Computed values

At the vdW-DF-C09 level, VRu3 in P63/mmc shows a volume per atom of 13 Å³ per atom. At the HSE06 level, CaCuAgIn in F-43m shows a volume per atom of 21 Å³ per atom. According to PET-OMat-S (machine-learned potential), In2GaAl3N6 in P3m1 has a volume per atom of 13 Å³ per atom. At the LDA level, Ni2Cu2Sn in I4mm shows a volume per atom of 12 Å³ per atom. According to EAM (force field), hcp Ru in P63/mmc ([11-20] axis strained uniaxially by +1.5%) has a volume per atom of 14 Å³ per atom. Measurements on unstrained Ru (P63/mmc) find a volume of 13.57 Å³/atom (diffraction). At the SCAN level, HfZrW2V4Ge4 in I4mm shows a volume per atom of 15 Å³ per atom. According to r2SCAN, Y4FeRuNi2 in I4/mmm has a volume per atom of 19 Å³ per atom. According to PET-OMat-S (machine-learned potential), Na4CuI5 in Immm has a volume per atom of 32 Å³ per atom. According to PBEsol, Mg2Si2P3Bi in C2 has a volume per atom of 23 Å³ per atom. At the SevenNet-0 (machine-learned potential) level, NdNi4In in F-43m shows a volume per atom of 15 Å³ per atom. At the PBEsol level, Ba2Cu2STeSe in Cm (under biaxial strain of +1% in the (001) plane) shows a volume per atom of 25 Å³ per atom. According to LDA, YZrP2 in R-3m has a volume per atom of 19 Å³ per atom.